DFT results

Crystal	Symmetry	Case	Method	Result	expt.
tetragonal YCd4PO4	#123	-	GGA-PBE	volume 17 Å3/atom	-
rhombohedral GaAl2B2N5	#160	using the InAl2B2N5 cell parameters	r²SCAN	conduction-band effective mass 0.41 m_e	-
rhombohedral Ag2I3	#167	at 8 gigapascals	GGA-PBE	relative change in volume ΔV/V0 -17.72 %	-
hexagonal Co2RhNiP2	#189	at 10 gigapascals	GGA-PBE	highest spin magnetic moment among all atomic sites 0.177 μB	-
cubic NiSe2	#205	biaxial ε∥ = +3%, (111) plane	GGA-PBEsol	unit-cell parameter a 5.903 Å; theoretical density 7.012 g/cm³; average nearest-neighbor distance 2.423 Å; minimum first-shell coordination distance d_min of Se 2.408 Å; maximum first-shell bond length around selenium 2.575 Å; εzz (z normal to the (111) plane) -2.576 %	unstrained NiSe2 (Pa-3): a = 5.961 Å (diffraction); unstrained NiSe2 (pyrite, Pa-3): density = 6.72 g/cm³ (powder, 298 K, pycnometry)
BiAsS3	-	ultrathin sheet	GGA-PBE	calculated smallest direct gap 1.184 eV	-
monoclinic ordered InP0.75As0.25	#8	biaxial ε∥ = +1.5%, (001) plane	GGA-PBEsol	energy relative to the unstrained structure 3.728 meV atom⁻¹; mean in-plane stress (negative in compression) 1.515 GPa	-
monoclinic InTe	#12	biaxial ε∥ = +1.5%, (001) plane	PBE+D3(BJ)	energy relative to the unstrained structure 2.424 meV atom⁻¹; mean in-plane stress (negative in compression) 0.885 GPa	-
tetragonal SrAl2TiO6	#121	-	r²SCAN+rVV10	calculated Eg 1.7 eV	-
trigonal LiAg	#156	ε_[11-20] = +3%, uniaxial	SCAN	calculated Eg 0.0 eV	-
fcc ScH2	-	-	PET-OMAD-S (machine-learned potential)	volume 9 Å3/atom	volume = 9.12 Å³/atom (diffraction)
trigonal Cu2InScO4	#162	-	HSE	calculated smallest direct gap 2.527 eV	-